Computed values

According to PET-OMat-S (machine-learned potential), Co2Pt2Ni3 (space group #12) (+0.8% uniaxial deformation along [010]) has a mean atomic volume of 12 Å³ per atom.

According to PET-MAD-S 1.6 (machine-learned potential), GaSc2B2P4N (space group #44) has a G_Hill of 51.31 GPa, a VRH-averaged elastic modulus E of 128.7 GPa, a Hill-averaged Poisson ratio of 0.254, a longitudinal wave speed c_L in a polycrystal of 6.928 km/s, a transverse elastic wave velocity in the polycrystal of 3.980 km/s and a Debye temperature Θ_D from the average sound velocity of 518.4 K.

At the DFT (PBEsol) level, SmAsSe (space group #129) shows a magnetization M of 1.7 μ_B/atom.

At the r2SCAN meta-GGA level, La3MnAlS7 (space group P63) (spins alternating (0001) planes) shows a largest local magnetic moment (spin contribution) of 4.297 μB and an energy relative to the FM-initialized state of -97.71 meV per Mn atom.

At the r2SCAN+D3(BJ) level, Te2SbAsCl2 (space group #8) (in the unit cell of Te2BiAsCl2) shows a bulk modulus K of 17 GPa.

At the MACE-MPA-0 (machine-learned potential) level, MgZrCuRh (space group #111) (remark: without LO-TO splitting) shows a highest optical phonon frequency at Γ of 264 1/cm.

At the r2SCAN meta-GGA level, PdPt4 (space group #12) shows a unit cell dimension a of 9.246 Å, a b lattice parameter of 2.780 Å, a lattice constant c of 6.817 Å, a ρ_calc of 19.32 g/cm^3, a ⟨d_NN⟩ of 2.761 Å and a cell angle beta (conventional cell) of 119.6 deg.

At the r2SCAN meta-GGA level, Mn3Co5Ni2 (space group #156) (in the unit cell of Mn3Co5Pd2) (remark: doubtful) shows a magnetization M of 2.1 μ_B/atom.

According to DFT (PBEsol), Cs2AgCl (space group #63) has a bulk modulus K of 10 GPa.

According to HSE06+D3(BJ), C4Cl3CoO4Ge (space group #146) (at 1.5 GPa) has an effective mass of electrons of 1.88 m0.

According to r2SCAN meta-GGA, TiZrO4 (space group C2/m) (+3% uniaxial strain along [001]) (remark: doubtful) has an effective mass of electrons of 3.53 m0.

At the PET-MAD-S 1.6 (machine-learned potential) level, ScInSn (space group #63) shows a bulk modulus K of 59 GPa.

When C14H8N2Se3 (Pca21) is measured, a = 16.166, b = 12.751, c = 6.638 Å (296 K, diffraction, on the paper's own axes). At the HSE06+D3 level, C14H8N2Se3 (space group #29) (at 2 GPa) shows a unit cell dimension a of 15.18 Å, a b lattice parameter of 12.43 Å, a lattice constant c of 6.308 Å, a ρ_calc of 2.462 g/cm^3, a ⟨d_NN⟩ of 1.242 Å and a minimum first-shell distance around N of 1.324 Å.

At the r2SCAN+rVV10 level, CS2 (space group #136) (at 4 GPa) shows a calculated electronic band gap of 2.1 eV.

At the r2SCAN meta-GGA level, LaY3Ge2Mo2O16 (space group #5) (+1.5% isotropic strain within the (010) plane) shows an E(ε) − E(0) of 4.728 meV/atom and a mean biaxial stress (tension positive) of 4.256 GPa.

According to OFR2, Ba2SrScO6 (space group #225) (at 6 GPa) has an average DOS within approximately ±0.2 eV of the Fermi level of 1.384 states/eV per atom.

According to MACE-MPA-0 (machine-learned potential), NbMoCo4 (space group #216) has a G_Hill of 68.39 GPa, a VRH-averaged elastic modulus E of 185.2 GPa, an elastic constant C11 of 301.0 GPa, an elastic constant C12 of 167.3 GPa, an elastic constant C44 of 69.45 GPa and a Hill-averaged Poisson ratio of 0.354.

According to r2SCAN meta-GGA, InAl4N2P3 (space group #160) (-1% isotropic strain within the (0001) plane) has a calculated electronic band gap of 0.2 eV.

According to HISS, SrMnZnAs (space group P4/nmm) (remark: doubtful) has a mean atomic volume of 25 Å³ per atom.

Measurements on unstrained Nb3Au2 (I4/mmm) find a = 3.38, c = 15.18 Å (diffraction). According to r2SCAN meta-GGA, Nb3Au2 (space group #139) (+1% isotropic strain within the (001) plane) has a unit cell dimension a of 3.434 Å, a lattice constant c of 15.14 Å, a ρ_calc of 12.51 g/cm^3, a ⟨d_NN⟩ of 2.856 Å, a minimum first-shell distance around Au of 2.853 Å and a distance from Au to its farthest first-shell neighbor of 3.434 Å.

At the BEEF-vdW level, Ti2Se3 (space group #166) shows an average DOS within approximately ±0.2 eV of the Fermi level of 1.054 states/eV per atom.

According to r2SCAN meta-GGA, RbFeF6 (space group #148) (in the unit cell of KFeF6) has a G_Hill of 14.34 GPa, a VRH-averaged elastic modulus E of 38.08 GPa, an elastic constant C11 of 67.40 GPa, an elastic constant C12 of 25.30 GPa, an elastic constant C13 of 15.17 GPa and an elastic constant C33 of 86.87 GPa.

According to DFT-LDA, O (space group #136) (at 3 GPa) has a magnetization M of 1.0 μ_B/atom.

According to revTPSS, InZr4SnN4 (space group #8) has an average DOS within approximately ±0.2 eV of the Fermi level of 0.326 states/eV per atom.